Formula; Space group; System; Method; Remark; Result; experimental value
cubic SrLaAgIn; F-43m; -; HSE06; -; atomic volume 30.9 Å^3/atom; -
Li2InGaSe4; I-42m; -; LDA; -; atomic volume 23.3 Å^3/atom; -
cubic HgPt3Al8; Pm-3m; -; LDA; -; lowest zone-center optical phonon frequency (negative if imaginary) 92.02 1/cm; -
Ba2ZrTiSe6; Fm-3m; -; PBEsol; -; atomic volume 26.3 Å^3/atom; -
Mg2AlGa3O8; Cm; -; HSE06; -; calculated energy gap 5.15 eV; -
rhombohedral CaZrP2; R-3m; -; PBEsol; -; "ρ0λ averaged over transport directions 42.17 10⁻¹⁶ Ω m²; in-plane ρλ product 38.19 10⁻¹⁶ Ω m²; product of resistivity and electron mean free path along the c direction 53.30 10⁻¹⁶ Ω m²; ν_VRH 0.236; polycrystalline P-wave velocity 6.416 km s⁻¹; polycrystalline shear wave velocity 3.772 km s⁻¹"; -
tetragonal B5N4P; I-4; +2.4% [001] uniaxial strain; HSE06+BSE; -; refractive index at 589 nm including excitonic effects 2.408; -
orthorhombic Bi4O4TeSe; Cmmm; -; HSE06; doubtful: it includes the strain energy of another functional's geometry; E_f -0.89 eV/atom; -
Sn2GeSi; I212121; -; HSE06; doubtful: it includes the strain energy of another functional's geometry; E_f 0.10 eV/atom; -
trigonal MnTe2 (manganese ditelluride); P-3m1; constrained to the VTe2 lattice; LDA; -; "average DOS within approximately ±0.2 eV of the Fermi level 0.661 states/eV per atom; average Fermi velocity 3.578 10⁵ m/s; spin polarization around the Fermi energy -36.90 %; max. atomic spin moment ms 2.170 μB"; unstrained MnTe2 (cubic, Pa-3): ordered moment = 5 μB (for Mn, 4.2 K)
tetragonal GdTaSbO; P4/nmm; -; PBEsol; -; net spin moment 1.73 Bohr magnetons per atom; -
chalcopyrite beryllium silicon nitride; -; -; r2SCAN50; -; calculated energy gap 7.88 eV; -
tetragonal BaYS2F; P4/mmm; -; PET-MAD-S 1.6+D3(BJ) (machine-learned potential); -; E_f -3.09 eV/atom; -
tetragonal TiTaSi; P4/nmm; -; r2SCAN; -; "average DOS within approximately ±0.4 eV of the Fermi level 0.530 states/eV per atom; Γ-point frequency of the computational cell's topmost phonon branch 387.0 1/cm"; -
tetragonal YScAg2; P4/mmm; -; PBEsol; -; "in-plane ρλ product 11.51 10⁻¹⁶ Ω m²; product of resistivity and electron mean free path along the c direction 15.15 10⁻¹⁶ Ω m²"; -
trigonal BeSe (beryllium selenide); P-3m1; -; RPA@r2SCAN; -; E_f -0.91 eV/atom; -
hexagonal KTe (dipotassium ditelluride); P63/mmc; -; LDA; -; lowest zone-center optical phonon frequency (negative if imaginary) 33.85 1/cm; -
monoclinic ordered HgSe0.5S0.5; C2/m; -; TASK; -; electron band mass 0.35 mₑ; -
HgO; R3m; -; HSE06; -; calculated energy gap 0.00 eV; HgO (Pnma): band gap = 2.2 eV (at an unstated temperature)
chalcopyrite CuTlTe2; -; ε_biax = -0.5% in the (001) plane; r2SCAN; without LO-TO splitting; maximum zone-center phonon frequency (no LO-TO splitting) 170 1/cm; -
RbIrS2; R-3m; -; HSE06; -; calculated smallest direct gap 2.509 eV; -
orthorhombic Ru3PdAl4; Pmmm; -; TM; doubtful: it includes the strain energy of another functional's geometry; E_f -0.77 eV/atom; -
monoclinic Ag2Na3H5; C2/m; -; r2SCAN; doubtful: two programs disagree under PBEsol; electron band mass 0.59 mₑ; -
orthorhombic Ba2SrNa; Pmmm; -; PET-MAD-S 1.6 (machine-learned potential); doubtful: it relaxed to a cell whose proportions differ from the given one's by over 8%; E_f 0.04 eV/atom; -